DFT results

1. trigonal RbGeBiI6 in P312, no. 149: DFT-HSE06 calculated E_g^dir 3.136 eV, hole conductivity effective mass (directional harmonic mean) 6.737 m_e
2. tetragonal ordered In0.8Ga0.2P in I-4, no. 82: AM05 calculated E_g^dir 0.769 eV [experimental value: In0.8Ga0.2P (alloy, F-43m): band gap 1.54 eV (single crystal, 300 K, direct, absorption)]
3. orthorhombic aluminium tetraoxycarbide in Cmc2_1, no. 36, +4.5% shear strain between [010] and [100]: evGW0@r²SCAN calculated E_g^dir 6.444 eV, median optical transition energy E_med 12.04 eV
4. triclinic Rb2TeSeS4 in P1, no. 1, +2.4% uniaxial strain along [001]: HSE03+SOC calculated E_g^dir 1.822 eV
5. trigonal Sn2As2Te5 in P-3m1, no. 164: DFT-HSE06 (remark: doubtful) calculated E_g^dir 0.287 eV
6. chalcopyrite zinc silicon diphosphide in I-42d, no. 122, -2.4% biaxial strain in the (110) plane, other dimensions held: GW (G0W0@r²SCAN) calculated E_g^dir 1.807 eV [experimental value: unstrained ZnSiP2 (I-42d): smallest direct gap 3.03 eV (80 K, thermoreflection)]
7. Ga2Al4AsSb5 in Pmm2: DFT-HSE06 calculated E_g^dir 1.330 eV
8. tetragonal ordered Mg0.5Cd0.5S in P4/mmm, no. 123, at 12 GPa: r²SCAN0 calculated E_g^dir 4.014 eV
9. rhombohedral boron subphosphide in R-3m, no. 166: DFT-PBEsol calculated E_g^dir 2.422 eV
10. C2H9N4O4P in Cc, at 2 GPa: HSE06+D3 calculated E_g^dir 6.509 eV
11. triclinic C28H14Cl2N4 in P-1, no. 2, +2.25% biaxial strain in the (001) plane: CAM-B3LYP (remark: doubtful: the k-mesh, or the interpolation on it, may be too coarse) calculated E_g^dir 1.715 eV
12. tetragonal ordered Si0.5Ge0.5O2 in I-4, no. 82: DFT-HSE06 calculated E_g^dir 6.850 eV, median optical transition energy E_med 14.26 eV
13. Cu2ZnSiS2Se2 in Fmm2, at 12 GPa: DFT-HSE06 calculated E_g^dir 2.527 eV, hole conductivity effective mass (directional harmonic mean) 0.456 m_e
14. fluorite calcium difluoride: HSE03 calculated E_g^dir 9.341 eV, hole conductivity effective mass (directional harmonic mean) 1.960 m_e [experimental value: smallest direct gap 11.7 eV (fluorite, single crystal, Γ15-Γ1 interband transition, above exciton peak, reflection spectra)]
15. molybdic anhydride-II in P2_1/m, no. 11, +1.5% uniaxial strain along [100]: DFT-HSE06 calculated E_g^dir 4.387 eV [experimental value: MoO3 (orthorhombic alpha-MoO3, Pnma): smallest direct gap 3.2 eV (nanostructure, diffuse reflectance spectroscopy)]
16. LaCuOS in P4/nmm, on the lattice of LaCuOSe: evGW@r²SCAN calculated E_g^dir 3.455 eV [experimental value: unstrained LaCuOS (ZrCuSiAs type, P4/nmm): band gap 3.1 eV (direct)]
17. tetragonal CuGa2AsSe2 in I-4m2, no. 119: DFT-r2SCAN calculated E_g^dir 0.181 eV
18. K2NiF4-type dicalcium germanate, +1% uniaxial strain along [110]: DFT-HSE06 calculated E_g^dir 5.580 eV, elastic strain energy 0.716 meV/atom, axial stress under uniaxial loading (tensile positive) 2.178 GPa
19. cubic tristrontium tungstate in Fm-3m, no. 225, on the lattice of Ba3WO6: mBJ calculated E_g^dir 3.756 eV
20. BiAlB2O6 in C2, +1.12% shear strain between [100] and [010]: PBE0@PBE calculated E_g^dir 6.694 eV
21. ilmenite-type zinc metagermanate: SOGGA11-X calculated E_g^dir 6.776 eV
22. alpha-cristobalite germanium(IV) oxide in P4_12_12, no. 92, -2% uniaxial strain along [100]: DFT-r2SCAN calculated E_g^dir 4.083 eV [experimental value: unstrained GeO2 (rutile, P42/mnm): band gap 4.6 eV]
23. orthorhombic PbGaBO4 in Pnma, no. 62: B3LYP calculated E_g^dir 4.945 eV
24. orthorhombic ordered Al0.625Ga0.375N in C222, no. 21, -0.75% uniaxial strain along [100]: DD-r²SCANH calculated E_g^dir 4.269 eV
25. tetragonal Ca2AsH in P4/nmm, no. 129: PBE0 calculated E_g^dir 2.890 eV
26. monoclinic In2TaNbO8 in P2, no. 3: DFT-PBEsol calculated E_g^dir 3.522 eV
27. hexagonal zinc monoxide in P6_3mc, no. 186: DFT-r2SCAN calculated E_g^dir 1.147 eV [experimental value: ZnO (wurtzite, P63mc): band gap 3.37 eV (bulk)]
28. cubic CaY2O4 in Fd-3m, no. 227, on the lattice of CaLa2O4: sX-LDA calculated E_g^dir 4.624 eV
29. TiMnO4 in P21/c: DFT-PBEsol calculated E_g^dir 0.686 eV
30. monoclinic Cd5ZnS3Te3 in Cm, no. 8: DFT-HSE06 calculated E_g^dir 1.528 eV
31. tetragonal Sr2CuGaO3S in P4/nmm, no. 129, +3.6% shear strain between [001] and [110]: PBEsol+D3 calculated E_g^dir 0.643 eV [experimental value: unstrained Sr2CuGaO3S (P4/nmm): band gap 2.43 eV (powder, diffuse reflectance)]
32. orthorhombic barium platinate in Cmcm, no. 63: DFT (LDA) calculated E_g^dir 0.596 eV